DFT results

monoclinic GaTe (C2/m), sheet, 1 layer by optB88-vdW => ionization potential 4.6 eV [observed: GaTe (C2/m): ionisation energy = 4.95 eV]
zinc-blende aluminum antimonide(110), 17.6 Å film by LAK => ionization potential 5.0 eV [observed: ionisation energy = 5.22 eV ((110) face)]
Cd2HgS2Te(11-20) (P3m1), 4.3 Å film by PW91 => ionization potential 5.7 eV
ordered In0.75Ga0.25Te(100) (I-42m), 4.1 Å film by LDA => ionization potential 5.0 eV
Na3AlGeSe(010) (Ima2), 13.8 Å film by RPBE+D3 => ionization potential 2.5 eV
BaSrPI(11-20) (R3m), 6.9 Å film by HSE06@PBE => ionization potential 3.5 eV
4H-Ge (P63/mmc), (0001) surface, 13.3 Å film, hydrogen-capped by HSE06 => ionization potential 4.7 eV
Sn3SSe5 (R3), two-dimensional structure, 1 layer by PBE+rVV10L (remark: doubtful) => ionization potential 6.1 eV
H4NBr (P-43m), (110) surface, 11.2 Å film by PBE+D3 => ionization potential 5.5 eV
Ta2O5 (Pmmn), (010) surface, 13.0 Å film by PBE => ionization potential 5.6 eV
silicon arsenide (SiAs), two-dimensional structure by LDA => ionization potential 5.5 eV
3R-molybdenum disulfide, two-dimensional structure, 2 layers by LDA (remark: doubtful) => ionization potential 5.6 eV [observed: MoS2 (2H monolayer, P63/mmc): ionisation energy = 6.02 eV (monolayer, UPS)]
ordered Hf0.5Ti0.5O2(010) (P21/m), 3.6 Å film by SCAN (remark: doubtful: the cells may differ in a second way, such as a distortion that only some of them made, so their differences needn't come from the stated change) => ionization potential 8.2 eV
ordered W0.5Mo0.5Se2, two-dimensional structure by PBE => ionization potential 5.2 eV
ordered InP0.5Sb0.5(11-20) (R3m), 6.6 Å film by PBEsol => ionization potential 4.9 eV
ordered AlP0.75As0.25(010) (Cm), 7.8 Å film by PBEsol => ionization potential 5.7 eV
SnS2 (I-42d), (110) surface, 13.0 Å film by rVV10 => ionization potential 6.6 eV [observed: SnS2 (P-3m1): ionisation energy = 6.44 eV (single crystal, 300 K, slight surface contamination, possible band bending, XPS)]
calcium chloride (CaCl2) (Fm-3m), (110)-oriented surface, 7.0 Å film by PBE => ionization potential 6.0 eV
ordered WTe1.25Se0.75, two-dimensional structure by PBEsol (remark: doubtful) => ionization potential 4.8 eV
zinc metasilicate (ZnSiO3) (C2/m), (100)-oriented surface, 11.8 Å film by PBE => ionization potential 6.4 eV
Sb2STe2 (R3m), two-dimensional structure, 3 layers by PBE+D3(BJ) (remark: doubtful) => ionization potential 4.0 eV
Li2ClF (P4/mmm), (110) surface, 21.2 Å film by AM05 => ionization potential 7.3 eV
lithium indium diselenide (LiInSe2) (Pna21), (010)-oriented surface, 8.6 Å film by PBEsol+D3 => ionization potential 6.1 eV
ordered Mg0.5Zn0.5O(110) (P4/mmm), 8.5 Å film by LDA => ionization potential 4.6 eV